Computed values

Q: What does HSE06 give for Zn3Ta2O8 [C2/c, monoclinic]?
A: The calculated band-gap energy is 5.52 eV.
In the lab, Zn3Ta2O8 (C2/c) shows a band gap of 4.5 eV (powder, UV-Vis diffuse reflectance).

Task: estimate the r2SCAN result for MnZr2N3 [Immm, orthorhombic].
Answer: heat of formation -1.45 eV per atom

Task: estimate the r2SCAN result for La3Pt4In4 [Immm].
Answer: shear modulus 21 GPa and E 59 GPa

Task: estimate the DD-r2SCANH with spin-orbit coupling result for Ba2InAlO5 [P63/mmc].
Answer: bandgap difference (lowest direct − fundamental, DD-r2SCANH) 0.00 eV

Task: estimate the r2SCAN+rVV10 result for La4Pb2Bi [I-42d] (remark: the magnetic order is undecided).
Answer: maximum local magnetic moment 0.10 Bohr magnetons, Js 0.04 T, absolute DOS spin polarization at EF 49 % and lowest energy among non-FM spin configurations, referenced to FM 3 meV per magnetic atom

Q: What does r2SCAN give for NaNd(CO3)2 [Pmc21, orthorhombic]?
A: The shear modulus is 23 GPa and the E is 59 GPa.

Q: What does r2SCAN give for Mn4FeGe [C2/m]?
A: The calculated band-gap energy is 0.00 eV.

Q: What does HSE06 give for Na2HgF4 [I41/amd, tetragonal]?
A: The calculated Eg (direct) is 4.59 eV.

Q: What does r2SCAN+rVV10 give for Ag2Ga2TeSe3 [C2, monoclinic]?
A: The bulk modulus is 56 GPa.

Task: estimate the band alignment (HSE06, as a correction to r2SCAN) result for the (10-1) MgSiO3 surface [C2/c, monoclinic] (atoms: as cut, against: GaN).
Answer: conduction-band discontinuity ΔEC with respect to GaN (HSE06 hybrid functional) -1.34 eV, HSE06 VBO for holes coming from GaN 4.25 eV and HSE06 min(CBO, VBO) vs. GaN -1.34 eV

Task: estimate the r2SCAN+rVV10 result for TlZrTe2 [P-3m1, trigonal].
Answer: heat of formation -0.82 eV per atom

Task: estimate the r2SCAN result for Ba6Rh [Pnma, orthorhombic].
Answer: magnetic moment 0.00 Bohr magnetons per atom

Q: What does HSE06 give for Mg2CdZnSe4 [I-42m, tetragonal]?
A: The position of the strongest Raman peak above 50 cm⁻¹ (HSE06) is 67 1/cm, the HSE06 differential Raman cross section per unit volume of the most intense peak above 50 cm⁻¹ is 129.1 10⁻⁹ per cm and steradian, the total Raman dS/dΩ (HSE06, non-LO modes with ω > 50 cm⁻¹) is 253.3 10⁻⁹ per cm and steradian, the area of the dominant Raman line normalised to that of the whole spectrum, from the HSE06 hybrid functional is 51 % and the highest Γ-point phonon frequency without LO–TO splitting (HSE06) is 291 1/cm.

Q: What does r2SCAN give for a neutral vacant nitrogen site in Y3HfN4 [Cmmm, orthorhombic]?
A: The change in net magnetic moment per vacancy is 0.00 Bohr magnetons.

Task: estimate the r2SCAN+rVV10 result for Sc8HfN6 [R-3].
Answer: magnetic moment 0.00 Bohr magnetons per atom

Task: estimate the r2SCAN result for Sr23SnNb4O32 [Cm, monoclinic].
Answer: heat of formation -2.91 eV per atom

Q: What does r2SCAN give for the (111) surface of VCoGe [Pnma]?
A: The E_vac − EF is 4.34 eV.

Task: estimate the G0W0 with the Bethe-Salpeter equation (from r2SCAN) result for beta-Al2TiO5 [Cmcm] (remark: estimated for the indirect exciton, with the direct one at 4.71 eV).
Answer: calculated optical energy gap from BSE on top of G0W0 4.48 eV

Task: estimate the r2SCAN+U result for the (010) surface of TiV3O9 [Cc].
Answer: adsorption energy of H2O at a cation site -1.18 eV, adsorption energy of CO at a cation site -0.76 eV and cation-site adsorption energy of CO relative to that of H2O 0.42 eV

Task: estimate the r2SCAN+U result for Ag2CuFeO4 [P2/m].
Answer: maximum local magnetic moment 3.73 Bohr magnetons, Js 0.00 T, absolute DOS spin polarization at EF 0.00 % and lowest energy among non-FM spin configurations, referenced to FM -5.8 meV per magnetic atom

Task: estimate the r2SCAN+U result for V4Mo2O13 [P1, triclinic].
Answer: calculated band-gap energy 0.41 eV

Q: What does r2SCAN, against HSE06's band edges give for a manganese atom occupying a scandium lattice site in Sc2Se3 [Fddd, orthorhombic]?
A: The donor CTL below the CB minimum is 1.26 eV, the EA − EV is 0.67 eV and the depth of the deepest CTL from the closest band edge is 0.67 eV.

Task: estimate the HSE06+D3 result for chalcopyrite AgAlS2 [I-42d].
Answer: heat of formation -0.88 eV per atom

Task: estimate the r2SCANh result for wurtz-stannite Ag2CdSiS4.
Answer: magnetic moment 0.00 Bohr magnetons per atom

Task: estimate the r2SCAN result for Sr2InTaO6 [P21/c, monoclinic].
Answer: heat of formation -2.98 eV per atom

Task: estimate the HSE06 result for Ba3V2O7 [I4/mmm, tetragonal].
Answer: maximum local magnetic moment 0.75 Bohr magnetons, Js 0.00 T and lowest energy among non-FM spin configurations, referenced to FM -44 meV per magnetic atom

Task: estimate the HSE06 result for Be15FeS16 [I-43m].
Answer: calculated band-gap energy 3.32 eV

Task: estimate the the study of adsorption in HSE06+D4 (starting from r2SCAN+rVV10's structures) result for the (010) CuPtSbS2 surface [Cmc21, orthorhombic].
Answer: CO adsorption energy (HSE06+D4) -0.78 eV

Task: estimate the r2SCAN+U result for V2O5 [P-3m1, trigonal].
Answer: crystallographic density Dx 2.24 g cm⁻³ and signed distance to the hull of all other phases (positive above) 63 meV/atom
As measured, V2O5 (α, Pmmn) has a density of 3.4 g/cm³.

Q: What does RPBE give for the (110) PaTiTc2 surface [Fm-3m, cubic]?
A: The E_ads(H) from RPBE is -0.78 eV, the E_ads(S) from RPBE is -2.63 eV and the difference in energy of adsorption (H minus S) at the GGA-RPBE level is 1.85 eV.

Task: estimate the HSE06 result for TlSrPS4 [Pnma, orthorhombic].
Answer: calculated band-gap energy 2.99 eV

Task: estimate the the study of a defect (r2SCAN+rVV10, against HSE06's band edges) result for the lithium interstitial in MgHg2Te3 [Cc, monoclinic].
Answer: formation energy of the defect with the Fermi level at mid-gap, under growth conditions that favour it 0.17 eV and ΔEf of the interstitial (EF at mid-gap, μ of the pure element) -1.44 eV